DFT results

[PBE] BaCaMg₂Zn₂ (Amm2), +2% biaxial strain in the (100) plane (remark: doubtful): energy relative to the unstrained structure = 3.025 meV atom⁻¹
[PET-OMat-S (machine-learned potential)] PbCaVO₄ (I4mm): G_Hill = 38.85 GPa, E_Hill = 104.9 GPa, elastic stiffness constant C11 = 173.8 GPa, elastic stiffness constant C12 = 54.08 GPa, elastic stiffness constant C13 = 106.2 GPa, elastic stiffness constant C33 = 196.2 GPa
[PBE] rutile TiO₂, -1.2% biaxial strain in the (001) plane: energy relative to the unstrained structure = 3.390 meV atom⁻¹, mean in-plane normal stress in the tension-positive convention = -4.201 GPa
[optB88-vdW] PTaO₄ (Cmmm), on the lattice of AsTaO4: calculated VBM–CBM gap = 0.62 eV
[PBE] Ga2BAs3 (P3m1): volume = 20.4 Å3/atom
[PBEsol] ordered MnSe₀.₅Te₀.₅, 2D sheet (remark: not the ground state; doubtful): WF = 4.53 eV
[PBEsol] GaTaCSn (P3m1), at 1.5 GPa: volume = 17.1 Å3/atom
[PBEsol] PbZrO₃ (Amm2), +1.6% biaxial strain in the (001) plane: volume = 14.7 Å3/atom; vs experiment: unstrained PbZrO3 (Amm2): volume 14.36 Å³/atom (diffraction)